Calculated properties

crystal & space group & system & method & remark & result & lab value \\
\hline
Ba2YGaTe5 (barium yttrium gallium telluride) & Cmc2_1 & -2.4% [001] uniaxial strain & HSE06@PBE & - & theoretical Eg^dir 0.885 eV & unstrained Ba2YGaTe5 (Cmc21): band gap = 1.08 eV (powder, diffuse reflectance) \\
Pb5As3H & P6_3/mcm & - & PET-OMAD-S (machine-learned potential) & - & lowest optical phonon frequency at Γ (imaginary shown as negative) -197.1 cm-1 & - \\
Ir-Co compound IrCo & P6_3/mmc & (0001) plane strained biaxially by +3.6%, remaining dimensions unchanged & DFT (PBE) & not the ground state & mean nearest-neighbour distance 2.635 Å; shortest bond length from Ir to its first coordination sphere 2.635 Å; maximum first-shell bond length around iridium 2.764 Å & - \\
ordered Hf0.5Ti0.5Ge & R-3m & - & DFT (PBE) & - & D_calc 8.217 g/cm³; mean nearest-neighbour distance 2.634 Å; cell length a 3.783 Å; c 18.17 Å; mean bond length between the Ge site and its 6 nearest neighbours 2.659 Å & - \\
CoPt2NiSi2 (cobalt platinum nickel silicide) & R3m & at 3 GPa & DFT (r2SCAN) & - & cell length a 4.066 Å; c 17.63 Å; D_calc 11.13 g/cm³; mean nearest-neighbour distance 2.306 Å; shortest bond length from Si to its first coordination sphere 2.224 Å; maximum first-shell bond length around silicon 2.832 Å & - \\
ordered Sn0.25Si0.75 & P-4m2 & (110) in-plane biaxial strain of +2% & DFT (PBEsol) & - & lowest optical phonon frequency at Γ (imaginary shown as negative) 95.19 cm-1 & - \\
bcc V & - & (110) in-plane biaxial strain of +1.5% & DFT (PBEsol) & - & average volume per atom 13.1 Å³ per atom & unstrained V (Im-3m): volume = 13.83 Å³/atom (298 K, diffraction) \\
ordered SnS1.5Se0.5 & - & sheet & DFT (PBEsol) & - & cell length a 3.686 Å; b-axis lattice constant 6.376 Å; mean nearest-neighbour distance 2.592 Å; height difference Δz between the highest and lowest atoms 3.095 Å & - \\